{"compound": "GaAlNP", "space_group": "P3m1", "method": "optB88-vdW", "mean atomic volume [Å³/atom]": 16}
{"compound": "B19 VPt", "experiment": "VPt (P4/mmm): volume = 14.08 Å³/atom (diffraction)", "method": "TM", "mean atomic volume [Å³/atom]": 14}
{"compound": "BaCa2PBi", "space_group": "P4mm", "method": "PBEsol", "mean atomic volume [Å³/atom]": 37}
{"compound": "monoclinic yttrium(III) oxide", "space_group": "C2/m, #12", "experiment": "Y2O3 (Ia-3): volume = 15.07 Å³/atom (298 K, diffraction)", "method": "PET-MAD-S 1.6+D3(BJ) (machine-learned potential)", "mean atomic volume [Å³/atom]": 14}
{"compound": "Li2ZnSiS4", "space_group": "I-4, #82", "method": "optB88-vdW", "mean atomic volume [Å³/atom]": 19}
{"compound": "RuB (ruthenium monoboride)", "space_group": "Immm, #71", "method": "r2SCAN", "mean atomic volume [Å³/atom]": 10}
{"compound": "Ta3W5", "space_group": "Im-3m, #229", "method": "vdW-DF2", "mean atomic volume [Å³/atom]": 18}
{"compound": "ZrSc3Ag4Ga4", "space_group": "C2/m", "method": "r2SCAN", "mean atomic volume [Å³/atom]": 18}
{"compound": "MgNi3S4", "space_group": "P-43m, #215", "method": "MACE-MPA-0 (machine-learned potential)", "mean atomic volume [Å³/atom]": 19}
{"compound": "K2SCl4", "space_group": "I4/mmm", "method": "PBEsol", "mean atomic volume [Å³/atom]": 29}
{"compound": "Fe2PdPtNi4B4", "space_group": "Amm2", "method": "r2SCAN", "mean atomic volume [Å³/atom]": 10}
{"compound": "Hg3ZnS4", "space_group": "R3m, #160", "method": "PBEsol+D3(BJ)", "mean atomic volume [Å³/atom]": 24}